DFT results

## NbAs<sub>2</sub>O<sub>6</sub> [Pbca, no. 61]
GGA-PBEsol results
electronic density of states near the Fermi level (within about 0.4 eV): 0.397 states/eV per atom

## distrontium iridium tetroxide (Sr<sub>2</sub>IrO<sub>4</sub>) [I4/mmm, no. 139]
CHGNet 0.3.0 (machine-learned potential) results
V/N: 14 A^3/atom
experiment: Sr2IrO4 (I41/acd): volume 13.89 Å³/atom (diffraction)